First-principles data

Si substituting for C in MgScZr2C in P4/mmm (1 in 6) was studied in GGA-PBEsol, where its electronic DOS in a window of about ±0.4 eV centered on the Fermi energy equals 0.796 states/eV per atom. Within HSE, the neutral V(Zn) defect (next to 14 Zn) in HfAgZn14 in Amm2 (32-atom simulation cell, with respect to the elemental phases) (remark: doubtful: it includes the strain energy of another functional's geometry) is found to have a formation energy of 0.10 eV. Within r²SCAN, Ti5Se4 (110) in I4/m (slab thickness = 6.8 Å) is found to have a vacuum work function of 3.61 eV. Within GGA-PBEsol, the neutral V(La) defect (site 1 of 3) in La3Ti4O12 in Amm2 (38-atom simulation cell, with respect to the elemental phases) is found to have a formation energy of 7.24 eV. The neutral Ga(In) defect in InGaTe3 in P1 (30-atom simulation cell, with respect to the elemental phases) was studied in PBEsol+D3 (remark: doubtful: it includes the strain energy of another functional's geometry), where its formation energy equals 0.12 eV. Zr2CoGe2 (010) in C2/m (slab thickness = 3.9 Å) was studied in r²SCAN, where its vacuum work function equals 4.33 eV. ilmenite-type calcium tin oxide was studied in DD-RSH-CAM, where its calculated maximum bandgap in the neighbourhood of the Fermi energy equals 6.412 eV and its calculated gap between the highest occupied and lowest unoccupied levels equals 6.412 eV. In experiments on it, the band gap is 4.4 eV (powder, optical absorption). CsCaSbCl6 (11-20) in P312 (slab thickness = 10.5 Å) was studied in r²SCAN, where its surface formation energy equals 0.19 J m-2. Within r²SCAN, MoPd5 (010) in Cmmm (slab thickness = 17.4 Å) is found to have a mean nearest-neighbor separation of 2.697 Å, a film thickness t from the outermost nuclear positions of 15.35 Å and a shortest interatomic distance of 2.682 Å. The Se(O) defect (next to 2 Ta) in Sr2TaNb4O9 in P4/mmm (1 of 18 replaced) was studied in r²SCAN (remark: doubtful), where its substitution energy E_sub equals 4.22 eV. Within r2SCAN+SOC, Ca2CdSb2 (010) in Cmc21 (slab thickness = 8.6 Å) (remark: doubtful: it includes the strain energy of another functional's geometry) is found to have a surface formation energy of 0.62 J m-2. MgSc2Au4In (11-20) in R-3m (slab thickness = 7.0 Å) was studied in PET-OMAD-S (machine-learned potential), where its surface formation energy equals 1.08 J m-2. LaYBC2 (100) in I4mm (slab thickness = 9.4 Å) was studied in WC, where its calculated energy band gap equals 0.00 eV. Within PET-OMAD-S (machine-learned potential), SrCaCu4Al6 in P6/mmm is found to have a Debye temperature ΘD from the average sound velocity of 438.2 K. Pt2CuIn4 (10-11) in R-3m (slab thickness = 7.4 Å) was studied in BEEF-vdW, where its calculated energy band gap equals 0.00 eV. CaRhP in I41md was studied in GGA-PBEsol (remark: without LO-TO splitting), where its highest phonon wavenumber at q = 0 (without LO–TO splitting) equals 374 cm⁻¹.